First-principles data

| Compound | Symmetry | Case | Theory | Result | lab value |
|---|---|---|---|---|---|
| Al1 In1 O3(10-10) | No. 194 | 11.4 Å film | MACE-MPA-0 (machine-learned potential) | γ_surf 0.91 J/m^2 | - |
| In1 N4 Sc1 Y2 | No. 8 | - | MACE-MPA-0 (machine-learned potential) | G_VRH 99.74 GPa; E_Hill 246.3 GPa | - |
| Al3 Ir1 Rh2 | No. 12 | - | PET-OMat-S (machine-learned potential) | average volume per atom 13.6 Å³/atom | - |
| B8 Fe4 Ni1 Pd3 | No. 8 | - | PBE | theoretical band-gap energy 0.00 eV | - |
| MgGeN2 | P3m1 | (11-20) surface, 9.6 Å film | HSE06@PBE | theoretical smallest valence-to-conduction band gap at the same k-point 1.985 eV | MgGeN2 (Pna21): band gap 4.28 eV (film, optical transmittance) |
| β-yttrium pyrosilicate(110) | No. 12 | 5.4 Å film | PBEsol | electron affinity χ 2.42 eV | - |
| α-GeTe | R3m | - | MACE-MPA-0 (machine-learned potential) | ΔHf -0.12 eV atom⁻¹ | formation enthalpy -33.5 kJ/mol |
| Sb1 Se3 Sr1 | - | 2D sheet | HSE06 | VBM depth below vacuum 6.49 eV | - |
| beta-Ti3Au | - | point defect In_Au, 1 in 8 | PBEsol | ΔE_sub 0.87 eV | - |
| ordered AlP0.4As0.6(100) | No. 119 | 7.9 Å film | PBEsol | theoretical band-gap energy 1.09 eV | - |
| marcasite iron ditelluride | - | - | PBE | unit-cell parameter a 5.256 Å; b-axis lattice constant 6.254 Å; length of lattice vector c 3.892 Å | a = 5.26 Å (ε, oP6, on the paper's own axes) |
| As1 B2 Sb1 | No. 115 | point defect Sn_Sb, 1 in 8 | PBE | theoretical width of the largest electronic gap close to EF 0.802 eV; theoretical electronic gap between occupied and empty levels 0.000 eV | - |